Simulation summary

Calculations on Sn(OH)Cl (C2/m) with r2SCAN+rVV10 yield a formation energy of -1.22 eV/atom. With r²SCAN, we obtain for MnCoP$_{2}$ (Pmc2$_{1}$, No. 26) a formation energy of -0.53 eV/atom. With r²SCAN, we obtain for NiCd (Fd-3m, No. 227) a formation energy of -0.01 eV/atom. Calculations on CaTi$_{2}$O$_{4}$ (Cmcm, No. 63) with r²SCAN yield a formation energy of -3.23 eV/atom. With HSEsol, we obtain for Ca2UO5 (P21/c) a formation energy of -3.37 eV/atom. Calculations on Ni$_{3}$(PO$_{4}$)(P$_{2}$O$_{7}$) (P2$_{1}$/c, No. 14) with r2SCAN+U yield a formation energy of -1.97 eV/atom. With r²SCAN, we obtain for Ca$_{3}$ZnO$_{4}$ (P6$_{3}$mc, No. 186) a formation energy of -2.69 eV/atom. With r²SCAN, we obtain for Hf$_{2}$Se$_{3}$ (Cc, No. 9) a formation energy of -1.46 eV/atom. With r²SCAN, we obtain for Ba$_{4}$In$_{2}$O (I4$_{1}$/amd, No. 141) a formation energy of -1.16 eV/atom. Calculations on LaTa4O12 (Im-3m) with r²SCAN yield a formation energy of -3.07 eV/atom. With r²SCAN, we obtain for tetragonal molybdenum monoboride a formation energy of -0.53 eV/atom. Measurements on it find a formation enthalpy of -104 kJ/mol (at 298 K). With HSE06, we obtain for NaSmMo2O8 (I-4) a formation energy of -2.43 eV/atom. With r²SCAN, we obtain for Hf2Ni (I4/mcm) a formation energy of -0.32 eV/atom. Calculations on Li$_{2}$B$_{3}$O$_{4}$F$_{3}$ (P2$_{1}$2$_{1}$2$_{1}$, No. 19) with r2SCAN+rVV10 yield a formation energy of -2.85 eV/atom. With r²SCAN, we obtain for Mg$_{3}$Rh$_{3}$Sn (R3m, No. 160) a formation energy of -0.47 eV/atom. With r²SCAN, we obtain for Ni$_{2}$ScO$_{4}$ (I4$_{1}$/a, No. 88) a formation energy of -2.05 eV/atom. Calculations on magnesium disulfate (P-1, No. 2) with HSE06 yield a formation energy of -1.73 eV/atom. Calculations on RaTeO4 (Pbcn) with r²SCAN yield a formation energy of -1.92 eV/atom. Calculations on Ru$_{6}$Al$_{5}$As (Immm, No. 71) with r²SCAN yield a formation energy of -0.66 eV/atom. Calculations on Ra$_{4}$OF$_{6}$ (P4$_{2}$/nmc, No. 137) with r²SCAN yield a formation energy of -3.76 eV/atom. Calculations on Sc$_{2}$Rh$_{3}$Ge$_{5}$ (C2/c, No. 15) with r²SCAN yield a formation energy of -0.68 eV/atom. Calculations on Th$_{5}$Rh$_{2}$ (C2/c, No. 15) with r²SCAN yield a formation energy of -0.54 eV/atom. Calculations on Ga$_{4}$SnSb$_{2}$Te (I-42m, No. 121) with HSEsol yield a formation energy of -0.20 eV/atom. With r2SCAN+rVV10, we obtain for Cu$_{2}$HgSiS$_{4}$ (Pmn2$_{1}$, No. 31) a formation energy of -0.50 eV/atom.